LDA gives cubic ytterbium titanate in Fd-3m a magnetic moment of 0.18 μB/atom.

r2SCAN predicts that CuSiO3·H2O in R-3 has a cohesive energy of 4.75 eV per atom.

Experiment gives Cu (Fm-3m) a = 3.615 Å (polycrystal, electropolished, commercial-purity copper M1, X-ray diffraction). AM05 predicts that fcc copper has a lattice constant a of 3.564 Å.

B3LYP gives Cd12Ge17B8O58 in P-4 (on the r2SCAN structure) a computed least direct gap of 4.27 eV.

PBE+D3 gives orthorhombic lutetium nickel carbide (LuNiC2) in Amm2 a volume of 11.3 Å³/atom.

rev-vdW-DF2 gives perovskite potassium cobalt fluoride in Pm-3m (remark: in its own antiferromagnetic order) a magnetic moment of 0.00 μB/atom.

In experiments on Ni2P (P-62m), a = 5.85, c = 3.37 Å (Fe2P type). LDA predicts that hexagonal dinickel phosphide has a lattice constant a of 5.752 Å and a lattice constant c of 3.289 Å.

Experimentally, EuS (Fm-3m) has a formation enthalpy of -106.7 kcal/mol (298 K). RPA gives rock-salt EuS in Fm-3m (on the r2SCAN+rVV10 structure) (remark: from ferromagnetic distorted bcc Eu) a formation energy of -2.48 eV/atom.

B3LYP predicts that skutterudite CeRu4Sb12 (remark: in its own antiferromagnetic order) has a magnetic moment of 0.00 μB/atom.

Measurements on Y3Sc2Al3O12 (Ia-3d) find a band gap of 6.0 eV (garnet, 298 K). PBE0 predicts that YSAG (yttrium scandium aluminum garnet) (r2SCAN-optimized structure) has a computed band gap of 6.86 eV.

In the lab, NbN (Fm-3m) shows a bulk modulus of 348 GPa. rVV10 predicts that cubic niobium nitride in Fm-3m has a bulk modulus of 292 GPa.

Experimentally, MnS (F-43m) has an ordered moment of 5 μB (β, for Mn, 4.7 K). vdW-DF3-opt2 predicts that beta-MnS in F-43m has a spin moment of Mn of 3.73 μB.

PBEsol gives nine-layer rhombohedral barium ruthenate a spin moment of Ru of 0.00 μB.

Experiment gives ZnFe2O4 (Fd-3m) a bulk modulus of 166 GPa (normal spinel, powder). PBE gives spinel zinc ferrite in Fd-3m a bulk modulus of 155 GPa.

In the lab, Tb (P63/mmc) shows an ordered moment of 9.5 μB (hcp, for Tb, neutron diffraction). B3LYP predicts that hcp Tb in P63/mmc (remark: 4f moments left out) has a spin moment of Tb of 0.34 μB.

Measurements on SrBi2Nb2O9 (Cmc21) find a band gap of 3.43 eV (orthorhombic). evGW0 gives SrBi2Nb2O9 in Cmc21 (on the r2SCAN structure) a computed least direct gap of 4.18 eV.